DFT results

GGA-PBEsol run on FeB [Pnma], -1.5% uniaxial strain along [100] finished: N(E) within ~0.2 eV of E_F = 0.817 states/eV per atom, spin polarisation in the vicinity of the Fermi level = -78.87 %, largest atomic spin magnetic moment = 1.140 μ_B, energy relative to the unstrained structure = 1.153 meV atom⁻¹, applied uniaxial stress (σ > 0 for tension) = -3.053 GPa; vs expt.: unstrained FeB (Pnma): ordered moment = 1.1 μB (for Fe, 4 K, magnetisation)
r2SCAN meta-GGA run on Al2SeS, isolated sheet finished: ionization energy = 6.2 eV
SevenNet-0 (machine-learned potential) run on CsKH6GeO6 [R3] (remark: without LO-TO splitting) finished: highest optical phonon frequency at Γ = 3556 1/cm
GGA-PBE run on ScIn2AlO6 [R3] finished: volume per atom = 12 Å³/atom
CHGNet 0.3.0 (machine-learned potential) run on La2FeAlO6 [P4/mmm], at 20 GPa finished: volume per atom = 11 Å³/atom
GGA-PBEsol run on Hf2ZrCN2 [P-3m1] (remark: doubtful: it includes the strain energy of another functional's geometry) finished: formation energy per atom = -1.7 eV atom⁻¹
GGA-PBE run on AgAu2 [Cmcm], +1% biaxial strain in the (001) plane, other dimensions held finished: N(E) within ~0.2 eV of E_F = 0.293 states/eV per atom, half-trace of the in-plane stress tensor (compression negative) = 2.401 GPa
PW91 run on bcc Pd (remark: doubtful: it includes the strain energy of another functional's geometry) finished: structural energy difference ΔE relative to the hcp phase = 7.47 meV atom⁻¹
DFT-LDA run on ZnGeN2 [R-3m] finished: lowest zone-center optical phonon frequency (negative if imaginary) = 84.15 1/cm
PET-OMAD-S (machine-learned potential) run on YSc5N6 [P2/m] finished: formation energy per atom = -2.0 eV atom⁻¹
GGA-PBE run on SiGe [P63/mmc] finished: K_0 = 71 GPa
GGA-PBEsol run on Li2TaNbO6 [R3], +3.38% shear strain between [11-20] and [0001] finished: average nearest-neighbor distance ⟨d_NN⟩ = 1.922 Å, shortest Nb–neighbor distance in the first coordination shell = 1.880 Å, longest Nb bond length in the first coordination shell = 2.137 Å
DFT-LDA run on Ag2CoSnO4 [C2/m], spins alternating (001) planes (remark: doubtful) finished: N(E) within ~0.4 eV of E_F = 0.525 states/eV per atom
MACE-MPA-0+D3(BJ) (machine-learned potential) run on Sc4GaN5 [R-3m] finished: K_0 = 218 GPa
PET-MAD-S 1.6 (machine-learned potential) run on Na2ZnGe [Cmcm], +2.4% shear strain between [010] and [100] finished: energy relative to the unstrained structure = 0.414 meV atom⁻¹, tangential stress = 0.250 GPa
PET-OMat-S (machine-learned potential) run on LiFePO4 [Pnma], -3% biaxial strain in the (001) plane, other dimensions held (remark: not the ground state) finished: energy relative to the unstrained structure = 13.87 meV atom⁻¹, half-trace of the in-plane stress tensor (compression negative) = -7.308 GPa
PET-OMAD-S (machine-learned potential) run on 3C-Ag finished: K_0 = 113 GPa; vs expt.: bulk modulus = 100.7 GPa (fcc)
GGA-PBEsol run on CdZnSeTe [R3m] finished: lattice parameter a = 4.300 Å, c = 21.02 Å, mass density = 5.688 g/cm^3, average nearest-neighbor distance ⟨d_NN⟩ = 2.537 Å, shortest Cd–neighbor distance in the first coordination shell = 2.640 Å, longest Cd bond length in the first coordination shell = 2.803 Å
r2SCAN meta-GGA run on CaZrSi2 [Amm2], +2% biaxial strain in the (001) plane finished: calculated E_g = 0.0 eV
GGA-PBE run on ScN [Fm-3m], on the lattice of InN finished: average nearest-neighbor distance ⟨d_NN⟩ = 2.354 Å, avg. NN distance at the Sc site (6 neighbors) = 2.354 Å
GGA-PBE run on Ruddlesden–Popper Sr3Ru2O7 [I4/mmm] finished: N(E) within ~0.4 eV of E_F = 0.397 states/eV per atom, spin polarisation in the vicinity of the Fermi level = -27.06 %, largest atomic spin magnetic moment = 1.362 μ_B
r2SCAN meta-GGA run on VReSe2S2, isolated sheet, -1% uniaxial strain in its plane, at right angles to a shortest lattice vector (remark: doubtful) finished: ionization energy = 5.5 eV
MACE-MPA-0 (machine-learned potential) run on Cr2WVN4 [P3m1] finished: VRH shear modulus G = 117.5 GPa, Hill Young's modulus E_H = 307.9 GPa, second-order elastic constant C11 = 446.3 GPa, second-order elastic constant C12 = 192.7 GPa, second-order elastic constant C13 = 171.3 GPa, second-order elastic constant C33 = 468.2 GPa
GGA-PBEsol run on Ga2ScAlN4 [R3m] finished: volume per atom = 10 Å³/atom
MACE-MPA-0 (machine-learned potential) run on beta-WP2, +3.38% shear strain between [100] and [010] finished: energy relative to the unstrained structure = 5.742 meV atom⁻¹, tangential stress = 3.727 GPa
GGA-PBE run on CoPd3Si8 [R-3m] finished: volume per atom = 15 Å³/atom
MACE-MPA-0+D3(BJ) (machine-learned potential) run on AlNbAs2Br2, isolated sheet, -0.8% biaxial strain in its plane finished: energy relative to the unstrained structure = 0.446 meV atom⁻¹, mean in-plane 2D stress (positive = tensile) = -0.250 N/m
GGA-PBEsol run on WTiN2 [P-3m1], on the lattice of WMoN2 finished: N(E) within ~0.2 eV of E_F = 0.211 states/eV per atom, ⟨v_F⟩ = 4.095 10⁵ m/s
GGA-PBEsol run on Co3Zn2O8 [P6_3mc], -1% biaxial strain in the (0001) plane finished: largest atomic spin magnetic moment = 0.599 μ_B, energy relative to the unstrained structure = 2.413 meV atom⁻¹, half-trace of the in-plane stress tensor (compression negative) = -3.463 GPa
GGA-PBEsol run on ScTlS2 [P6_3/mmc], +1% biaxial strain in the (10-10) plane finished: volume per atom = 22 Å³/atom
GGA-PBEsol run on rutile SnO2, +1.5% biaxial strain in the (110) plane (remark: without LO-TO splitting) finished: highest optical phonon frequency at Γ = 710 1/cm; vs expt.: unstrained SnO2 (rutile, P42/mnm): highest zone-centre phonon = 776 cm⁻¹ (single crystal, B2g, Raman)
DFT-LDA run on Cs2CdPbF6 [Fm-3m] finished: Poisson's ratio (Voigt–Reuss–Hill average) = 0.348, v_L (polycrystal) = 3.992 km s⁻¹, polycrystalline transverse sound velocity = 1.927 km s⁻¹, Debye temperature from elastic constants = 242.2 K